First-principles data

With DFT (PBEsol), we obtain for ordered Zn0.75Hg0.25Te (space group P-43m, cubic) (2 GPa) a cell length a of 6.104 Å, a crystal density of 6.625 g/cm3, a mean nearest-neighbor separation of 2.626 Å and a mean distance d_avg of the 4 nearest atoms from the Zn site of 2.607 Å.
Calculations on Sr2Co2VF12 (space group P-1, triclinic) with PBE+U yield a cell length a of 5.458 Å, a length of lattice vector b of 7.149 Å and a cell parameter along the c axis of 7.199 Å.
Calculations on VNbN2 (space group P-6m2, hexagonal) ((11-20)-plane biaxial strain: +3%) with DFT (PBE) yield a cell length a of 2.947 Å, a cell parameter along the c axis of 5.522 Å, a crystal density of 7.041 g/cm3, a mean nearest-neighbor separation of 2.137 Å, a shortest N–neighbor distance in the first coordination shell of 2.111 Å and a longest N–X distance (X = first-shell neighbor) of 2.245 Å.
Calculations on ZrPtSi (space group Pnma, orthorhombic) ((001)-plane biaxial strain: +1.5%) with DFT (PBEsol) yield a cell length a of 6.682 Å, a length of lattice vector b of 3.945 Å, a cell parameter along the c axis of 7.460 Å, a crystal density of 10.62 g/cm3, a mean nearest-neighbor separation of 2.574 Å and a shortest Si–neighbor distance in the first coordination shell of 2.481 Å. Experimentally, ZrPtSi (Pnma) has a = 6.597, b = 3.902, c = 7.54 Å (powder XRD, on the paper's own axes).
With PBE+U, we obtain for Gd3CuGeS7 (space group P6_3, hexagonal) a cell length a of 10.01 Å and a cell parameter along the c axis of 5.848 Å. In experiments on Gd3CuGeS7 (P63), a = 9.943 Å (hexagonal).
Calculations on Fe2B2Si (space group Cmcm) with DFT (PBE) yield a cell length a of 2.843 Å, a length of lattice vector b of 18.46 Å and a cell parameter along the c axis of 3.496 Å.
Calculations on ordered GaSe0.25S0.75 (space group P3m1, trigonal) with PBE+D3(BJ) yield a cell length a of 3.633 Å, a cell parameter along the c axis of 15.54 Å, a crystal density of 4.243 g/cm3, a mean nearest-neighbor separation of 2.375 Å, a shortest Ga–neighbor distance in the first coordination shell of 2.353 Å and a longest Ga–X distance (X = first-shell neighbor) of 2.449 Å.
Calculations on K2Fe5Sn3 (space group I4/mmm) with DFT (PBE) yield a cell length a of 4.519 Å and a cell parameter along the c axis of 21.84 Å.
With DFT (PBE), we obtain for Ru2Nb3N5 (space group R-3m) (at 9 GPa) a cell length a of 3.188 Å, a cell parameter along the c axis of 34.44 Å, a crystal density of 9.053 g/cm3, a mean nearest-neighbor separation of 2.139 Å, a shortest N–neighbor distance in the first coordination shell of 2.078 Å and a longest N–X distance (X = first-shell neighbor) of 2.230 Å.
Calculations on ZnO (+1% [11-20] uniaxial strain) with DFT (PBE) yield a cell length a of 3.285 Å, a cell parameter along the c axis of 5.291 Å, a crystal density of 5.428 g/cm3, a mean nearest-neighbor separation of 2.005 Å, a shortest Zn–neighbor distance in the first coordination shell of 2.005 Å and a longest Zn–X distance (X = first-shell neighbor) of 2.013 Å. As measured, unstrained ZnO (hexagonal, P63mc) has a density of 5.66 g/cm³. As measured, unstrained ZnO (wurtzite, P63mc) has a = 3.25, c = 5.206 Å (powder, biosynthesised at pH 12, crystallite size about 15 nm, X-ray diffraction).
With DFT (PBEsol), we obtain for NiCoPt2 (space group Cmmm, orthorhombic) ((010)-plane biaxial strain: -2%) a cell length a of 5.237 Å, a length of lattice vector b of 7.393 Å, a cell parameter along the c axis of 2.617 Å, a crystal density of 16.64 g/cm3, a mean nearest-neighbor separation of 2.616 Å and a shortest Ni–neighbor distance in the first coordination shell of 2.616 Å.
Calculations on Fe4Co (space group Fmmm, orthorhombic) with DFT (PBEsol) yield a cell length a of 2.795 Å, a length of lattice vector b of 3.965 Å, a cell parameter along the c axis of 19.84 Å, a crystal density of 8.530 g/cm3, a mean nearest-neighbor separation of 2.419 Å and a shortest Co–neighbor distance in the first coordination shell of 2.415 Å.
Calculations on In3Al3P2Sb4 (space group P3m1) with DFT (r2SCAN) yield a cell length a of 4.353 Å, a cell parameter along the c axis of 21.26 Å, a crystal density of 4.638 g/cm3, a mean nearest-neighbor separation of 2.574 Å, a shortest Sb–neighbor distance in the first coordination shell of 2.667 Å and a longest Sb–X distance (X = first-shell neighbor) of 2.836 Å.
With DFT (PBEsol), we obtain for ZrTiVN3 (space group P3m1) (-2% biaxial strain in the (11-20) plane) a cell length a of 3.005 Å, a cell parameter along the c axis of 7.229 Å, a crystal density of 6.698 g/cm3, a mean nearest-neighbor separation of 2.073 Å, a shortest Ti–neighbor distance in the first coordination shell of 2.058 Å and a longest Ti–X distance (X = first-shell neighbor) of 2.132 Å.
Calculations on GeSi2 (space group P3m1) with DFT (PBE) yield a cell length a of 3.926 Å, a cell parameter along the c axis of 9.617 Å, a crystal density of 3.332 g/cm3 and a mean nearest-neighbor separation of 2.392 Å.
With DFT (PBE), we obtain for a 2D sheet of HfZrSe2Te2 (uniaxial Δa/a0 = +6%, with a the shortest lattice vector) a cell length a of 4.102 Å, a length of lattice vector b of 6.627 Å, a mean nearest-neighbor separation of 2.760 Å, a thickness between the outermost atoms of 3.609 Å, a shortest Se–neighbor distance in the first coordination shell of 2.671 Å and a longest Se–X distance (X = first-shell neighbor) of 2.751 Å.
Calculations on CsGaRe2O6 (space group P4/mmm, tetragonal) ((001)-plane biaxial strain: -2%) with DFT (PBEsol) yield a cell length a of 5.810 Å, a cell parameter along the c axis of 3.822 Å, a crystal density of 8.639 g/cm3, a mean nearest-neighbor separation of 1.986 Å, a shortest Ga–neighbor distance in the first coordination shell of 1.862 Å and a longest Ga–X distance (X = first-shell neighbor) of 1.862 Å.
Calculations on Li4NiSi2O7 (space group Cc, monoclinic) with PBE+U yield a cell length a of 13.29 Å, a length of lattice vector b of 5.461 Å, a cell parameter along the c axis of 8.015 Å and a ∠(a, c) of the conventional cell of 95.60 degrees.
With DFT (PBEsol), we obtain for D022 VNi3 (4.5 GPa) a cell length a of 3.459 Å, a cell parameter along the c axis of 7.067 Å, a crystal density of 8.916 g/cm3, a mean nearest-neighbor separation of 2.446 Å, a shortest Ni–neighbor distance in the first coordination shell of 2.446 Å and a longest Ni–X distance (X = first-shell neighbor) of 2.472 Å. Measurements on VNi3 (TiAl3 type (DO22), I4/mmm) at ambient pressure find a = 3.55 Å.
With PBE+D3(BJ), we obtain for HfSiTe (space group P4/nmm, tetragonal) (+1.5% [110] uniaxial strain) a cell length a of 3.671 Å, a cell parameter along the c axis of 9.308 Å, a crystal density of 8.848 g/cm3, a mean nearest-neighbor separation of 2.745 Å, a shortest Te–neighbor distance in the first coordination shell of 2.884 Å and a longest Te–X distance (X = first-shell neighbor) of 2.914 Å. Measurements on unstrained HfSiTe (P4/nmm) find a = 3.67, c = 9.73 Å (diffraction) and a density of 8.47 g/cm³ (calculated from lattice parameters).
With DFT (PBE), we obtain for In2AlP2As (space group P3m1, trigonal) a cell length a of 4.161 Å, a cell parameter along the c axis of 10.18 Å, a crystal density of 4.282 g/cm3, a mean nearest-neighbor separation of 2.493 Å, a shortest P–neighbor distance in the first coordination shell of 2.374 Å and a longest P–X distance (X = first-shell neighbor) of 2.571 Å.
With DFT (PBEsol), we obtain for GeSi3O8 (space group C2/m) (-1% uniaxial strain along [001]) a cell length a of 8.558 Å, a length of lattice vector b of 5.500 Å, a cell parameter along the c axis of 4.227 Å, a crystal density of 4.756 g/cm3, a mean nearest-neighbor separation of 1.786 Å and a shortest Ge–neighbor distance in the first coordination shell of 1.868 Å.
With DFT (PBEsol), we obtain for Ga2AlAs3 (space group Imm2, orthorhombic) a cell length a of 4.011 Å, a length of lattice vector b of 12.03 Å, a cell parameter along the c axis of 5.665 Å, a crystal density of 4.755 g/cm3, a mean nearest-neighbor separation of 2.452 Å and a shortest As–neighbor distance in the first coordination shell of 2.451 Å.
Calculations on Ge2As2Te5 (space group P-3m1, trigonal) ((0001)-plane biaxial strain: -1.2%) with rev-vdW-DF2 yield a cell length a of 4.103 Å, a cell parameter along the c axis of 16.89 Å, a crystal density of 6.293 g/cm3, a mean nearest-neighbor separation of 2.902 Å, a shortest Te–neighbor distance in the first coordination shell of 2.844 Å and a longest Te–X distance (X = first-shell neighbor) of 3.018 Å. Experiment gives unstrained Ge2As2Te5 (trigonal, P-3m1) a = 4.084, c = 17.01 Å and a density of 6.3 g/cm³ (X-ray density).
With DFT (PBE), we obtain for LiZn3B (space group P6/mmm, hexagonal) (6 GPa) a cell length a of 5.129 Å, a cell parameter along the c axis of 5.655 Å, a crystal density of 5.514 g/cm3, a mean nearest-neighbor separation of 2.295 Å, a shortest Li–neighbor distance in the first coordination shell of 2.827 Å and a longest Li–X distance (X = first-shell neighbor) of 3.010 Å.
Calculations on WMoS2Se2 (space group P-6m2, hexagonal) ((0001)-plane biaxial strain: -1.5%) with PBE+D3(BJ) yield a cell length a of 3.166 Å, a cell parameter along the c axis of 12.48 Å, a crystal density of 7.694 g/cm3, a mean nearest-neighbor separation of 2.460 Å, a shortest W–neighbor distance in the first coordination shell of 2.518 Å and a longest W–X distance (X = first-shell neighbor) of 2.518 Å.
With DFT (PBEsol), we obtain for RbLaCuO3 (space group Imm2, orthorhombic) (2 GPa) a cell length a of 3.625 Å, a length of lattice vector b of 4.025 Å, a cell parameter along the c axis of 12.27 Å, a crystal density of 6.231 g/cm3, a mean nearest-neighbor separation of 2.096 Å and a shortest La–neighbor distance in the first coordination shell of 2.226 Å.
With DFT (PBE), we obtain for AuCuCd2Pb2 (space group F222, orthorhombic) (remark: doubtful: the k-mesh, or the interpolation on it, may be too coarse) a cell length a of 5.360 Å, a length of lattice vector b of 10.11 Å and a cell parameter along the c axis of 10.20 Å.
With DFT (LDA), we obtain for In3P2As (space group P3m1, trigonal) a cell length a of 4.172 Å, a cell parameter along the c axis of 10.22 Å, a crystal density of 5.189 g/cm3 and a mean nearest-neighbor separation of 2.539 Å.
With DFT (PBE), we obtain for SnSi2Ge3 (space group I-4m2, tetragonal) ((001)-plane biaxial strain: +3%) a cell length a of 4.216 Å, a cell parameter along the c axis of 17.03 Å, a crystal density of 4.309 g/cm3, a mean nearest-neighbor separation of 2.515 Å, a shortest Sn–neighbor distance in the first coordination shell of 2.650 Å and a longest Sn–X distance (X = first-shell neighbor) of 2.650 Å.
With DFT (PBEsol), we obtain for PtNi3Si4 (space group Pm, monoclinic) a cell length a of 5.230 Å, a length of lattice vector b of 3.409 Å, a cell parameter along the c axis of 11.33 Å, a crystal density of 7.949 g/cm3, a mean nearest-neighbor separation of 2.305 Å and a ∠(a, c) of the conventional cell of 90.11 degrees.
Calculations on AuCuSn8 (space group C222, orthorhombic) (+2% [100] uniaxial strain) with DFT (PBEsol) yield a cell length a of 6.564 Å, a length of lattice vector b of 11.49 Å, a cell parameter along the c axis of 6.424 Å, a crystal density of 8.292 g/cm3, a mean nearest-neighbor separation of 2.777 Å and a shortest Au–neighbor distance in the first coordination shell of 2.854 Å.